## L10 CoPt in P4/mmm
optB88-vdW results
mean atomic volume: 13.5 Å^3/atom
observed: volume = 13.34 Å³/atom (diffraction)

## Fe3SiTe2 in P63/mmc
rVV10 results
heat of formation: -0.13 eV/atom

## Ba3Ni2O5 in Immm
r²SCAN results
average DOS within approximately ±0.2 eV of the Fermi level: 0.351 states/eV per atom
spin polarization near E_F: -59.11 %
largest atomic spin magnetic moment: 0.497 μ_B

## YPt2B2C in I4/mmm
r2SCAN+SOC results
average DOS within approximately ±0.2 eV of the Fermi level: 0.337 states/eV per atom

## B2 ScCu in Pm-3m
GGA-PBEsol results
average DOS within approximately ±0.2 eV of the Fermi level: 0.676 states/eV per atom
average v_F: 4.881 10⁵ m/s
Hill-averaged shear modulus G_H: 43.28 GPa
Young's modulus E in the Hill approximation: 113.2 GPa
c11: 140.4 GPa
c12: 76.39 GPa

## TaCoTe2 in P21/c
r2SCAN+D3(BJ) results
average DOS within approximately ±0.4 eV of the Fermi level: 0.649 states/eV per atom

## Fe3Sn in P63/mmc, uniaxial strain ∥ [1-100]: -0.5%
HSE results
average DOS within approximately ±0.2 eV of the Fermi level: 0.284 states/eV per atom
spin polarization near E_F: -17.12 %
largest atomic spin magnetic moment: 2.956 μ_B
observed: unstrained Fe3Sn (P63/mmc): ordered moment = 2.2 μB (for Fe, saturation magnetisation)

## Pt2Al3 in P-3m1, uniaxial strain ∥ [0001]: +2.4%
r²SCAN results
a: 4.181 Å
cell length c: 5.319 Å
calculated density: 9.717 g/cm^3
mean NN distance: 2.545 Å
minimum first-shell distance around Al: 2.538 Å
longest Al bond length in the first coordination shell: 3.060 Å
observed: unstrained Pt2Al3 (Ni2Al3 type, P-3m1): a = 4.208, c = 5.172 Å; unstrained Pt2Al3 (phase not stated): density = 9.862 g/cm³ (phase stable below 1794 K, X-ray)